DFT results

According to PBEsol, MnFePtNi9 (P3m1) (under biaxial strain of -2.4% in the (0001) plane) has a strain along the (0001) plane normal of 1.479 %.
As measured, Ti3O (P-31c) has a volume of 13.72 Å³/atom (diffraction). At the PBEsol level, Ti3O (P312) shows a volume per atom of 13.2 Å3/atom.
According to PET-OMat-S (machine-learned potential), HfNbTiN3 (P3m1) has a Hill shear modulus of 126.7 GPa, a polycrystalline Young's modulus (Hill) of 327.6 GPa, a stiffness matrix element C11 of 413.6 GPa, a stiffness matrix element C12 of 158.2 GPa, a stiffness matrix element C13 of 212.5 GPa and a stiffness matrix element C33 of 385.3 GPa.
When FeP (Pna21) is measured, the volume is 11.65 Å³/atom (diffraction). According to PBE, FeP (F-43m) has a volume per atom of 15.5 Å3/atom.